Q: What does DFT (PBEsol) give for TiAl3O6 (space group R3)?
A: The ρ is 4.120 g cm⁻³, the mean nearest-neighbour (NN) spacing is 1.880 Å, the cell parameter a is 4.872 Å, the lattice constant c is 13.22 Å, the average nearest-neighbor distance around Al (CN = 6) is 1.928 Å and the average nearest-neighbor distance around Ti (CN = 6) is 2.040 Å.

Q: What does PET-OMat-S (machine-learned potential) give for the copper silver tantalum selenide Cu₂AgTaSe₄ (space group P4̄2m)?
A: The heat of formation is -0.50 eV per atom.

Q: What does DFT (PBEsol) give for a neutral Mg-on-Zn antisite (site 2 of 3) in MgHgZn3S5 (space group Cm) (30-atom cell, from the pure elements)?
A: The formation enthalpy is -1.25 eV.

Task: estimate the DFT (PBEsol) result for Ge₄Si₃C (112̄0) (space group R3m) (9.4 Å thin film).
Answer: specific surface energy 0.70 J/m²

Q: What does DFT (PBEsol) give for a neutral missing Cu atom in copper indium oxide CuIn₂O₄ (space group I4₁/amd) (calculated in a cell of 28 atoms)?
A: The mean radial displacement of the defect's first coordination shell (positive outward) is 0.165 Å and the largest atomic shift in the host crystal is 0.173 Å.

Task: estimate the DFT (PBE) result for an O-for-C substitution in Nb₂W₃C₂N₃ (space group P6̄m2) (substitution level 1/8).
Answer: ΔE_sub -0.88 eV

Q: What does DFT (PBE) give for the lithium scandium niobium sulfide Li₂ScNbS₄ (space group P2/m)?
A: The density of states N(E) averaged over approximately EF ± 0.4 eV is 0.382 states/eV per atom.

Q: What does PET-MAD-S 1.6 (machine-learned potential) give for ordered In₀.₅Ga₀.₅Sb (space group P3m1)?
A: The softest optical mode frequency at q = 0 (negative if unstable) is 40.79 cm-1.

Task: estimate the vdW-DF-cx result for the (10-11) surface of C (space group R-3) (13.4 Å film, hydrogen-capped).
Answer: ionization potential (IP) 4.03 eV

Q: What does hybrid DFT (HSE06) give for the (010) surface of SnS (space group Pnma) (8.0 Å film)?
A: The calculated Eg is 1.68 eV.
As measured, bulk SnS (Pnma) has a band gap of 1.1 eV.

Q: What does PET-OMAD-S (machine-learned potential) give for the magnesium beryllium nitride MgBe₂N₂ (space group P3̄m1)?
A: The atomic volume is 7.6 Å³/atom.
As measured, it has a volume of 7.70 Å³/atom (diffraction).

Q: What does DFT (PBEsol) give for a Bi-for-Mo substitution in zirconium molybdenum sulfide ZrMoS₄ (space group P6̄m2) (substitution level 1/4) (remark: doubtful: it includes the strain energy of another functional's geometry)?
A: The ΔE_sub is 3.94 eV.

Task: estimate the r2SCAN+rVV10 result for the (112̄0) face of magnesium beryllium cadmium telluride Mg₂BeCd₂Te₅ (space group R3m) (9.0 Å thin film) (remark: doubtful: it includes the strain energy of another functional's geometry).
Answer: specific surface energy 0.35 J/m²

Task: estimate the PBE+D3(BJ) result for a sheet of In2TeSe (space group R3m) (2 layers).
Answer: energy of cleavage 0.32 J/m²

Q: What does TPSS give for As substituting for S (site 2 of 5) in ZrSn2S5Se (space group P3m1) (5% As) (remark: doubtful: the moment doesn't fit the electron count, so bands are partly filled on this k-mesh)?
A: The M_tot per cell is 0.778 Bohr magnetons and the largest single-site spin moment (m_max) is 0.210 Bohr magnetons.

Q: What does GFN1-xTB (tight binding) give for ordered Sn₀.₃₇₅Ge₀.₃₇₅Si₀.₂₅ (space group Fmm2)?
A: The G_VRH is 25.22 GPa, the E_VRH is 67.47 GPa, the highest Γ-point phonon frequency of the simulation cell is 348.8 cm-1, the energy of mixing ΔE_mix (reference states: Ge₃Si and Sn₃Si, both in space group P4̄m2) is -156.6 meV/atom, the Poisson's ratio (Voigt–Reuss–Hill average) is 0.338 and the HV (empirical estimate) is 3.809 GPa.

Q: What does PBE+D3 give for a nanosheet of indium sulfide InS (space group P6₃/mmc) (3 layers thick)?
A: The CBM depth below vacuum is 4.97 eV.

Q: What does PBEsol+D3(BJ) give for a neutral Sn vacancy in PbSnO3 (space group Cmcm) (30-atom cell, from the pure elements) (remark: doubtful: it includes the strain energy of another functional's geometry)?
A: The formation enthalpy is 8.37 eV.

Task: estimate the DFT (PBEsol) result for diamond-cubic Ge (111) (slab thickness 6.6 Å, H-passivated).
Answer: surface energy γ relative to the bulk crystal and gas-phase H₂ 0.304 J/m²

Q: What does DFT (PBE) give for a neutral Sn vacancy (10-fold site) in Zr2IrAuSn2 (space group R3m) (24-atom cell, from the pure elements) (remark: doubtful: it includes the strain energy of another functional's geometry)?
A: The formation enthalpy is 4.14 eV.

Task: estimate the DFT (PBEsol) result for a vanadium-for-Ti substitution in barium titanium ruthenium oxide Ba₂TiRuO₆ (space group Fm3̄m) (substitution level 1/4).
Answer: density of states N(E) averaged over approximately EF ± 0.4 eV 0.311 states/eV per atom, degree of spin polarisation around EF -46.83 %, M_tot per cell 6.992 Bohr magnetons and largest single-site spin moment (m_max) 1.048 Bohr magnetons

Q: What does DFT (PBE) give for TiNbInC (space group P-6m2)?
A: The density of states N(E) averaged over approximately EF ± 0.4 eV is 0.398 states/eV per atom.

Task: estimate the PET-OMat-S (machine-learned potential) result for the tantalum titanium silicide TaTiSi₄ (space group F222).
Answer: heat of formation -0.52 eV per atom

Q: What does revPBE give for a neutral Mg vacancy in MgAl2 (space group P-3m1) (24-atom cell, Al-rich) (remark: doubtful: it includes the strain energy of another functional's geometry)?
A: The formation enthalpy is 0.64 eV.

Task: estimate the MACE-MPA-0 (machine-learned potential) result for a neutral In vacancy in MgInAlO4 (space group Imma) (28-atom cell, from the pure elements).
Answer: formation enthalpy 7.63 eV

Q: What does SevenNet-0 (machine-learned potential) give for a nanosheet of ScBiSb₂Se₂Te₄?
A: The ΔE_mix vs. isostructural 2D BiSbSeTe₂ and 2D ScSbSeTe₂ is 7.780 meV/atom.

Q: What does DFT (PBE) give for Bi-I?
A: The atomic volume is 36.7 Å³/atom.
In experiments on Bi (R-3m), the volume is 35.39 Å³/atom (diffraction).

Q: What does MACE-MPA-0 (machine-learned potential) give for Pb₆SeTe₅ (space group P3̄m1) (remark: without LO-TO splitting)?
A: The ω_max(Γ) is 148 cm-1.

Q: What does DFT (LDA) give for ReSTe (001) (space group F4̄3m) (10.0 Å thin film) (remark: doubtful: it includes the strain energy of another functional's geometry)?
A: The specific surface energy is 0.83 J/m².

Q: What does r2SCAN+rVV10 give for a nanosheet of Sn₂GeSe₆ (space group P3̄1m) (2 layers thick)?
A: The ionization potential (IP) is 6.17 eV.

Q: What does DFT (PBEsol) give for a N-for-O substitution (next to 2 Zr) in lead zirconium titanium oxide Pb₂ZrTiO₆ (space group Amm2) (8.33% N substitution)?
A: The cell parameter a is 7.965 Å, the lattice parameter b is 5.786 Å, the lattice constant c is 5.912 Å, the average bond length at the dopant site (2 nearest neighbors) is 2.146 Å and the relative change in volume per atom is 0.249 %.

Q: What does MACE-MPA-0 (machine-learned potential) give for face-centered cubic Ru (111) (13.2 Å thin film)?
A: The specific surface energy is 2.31 J/m².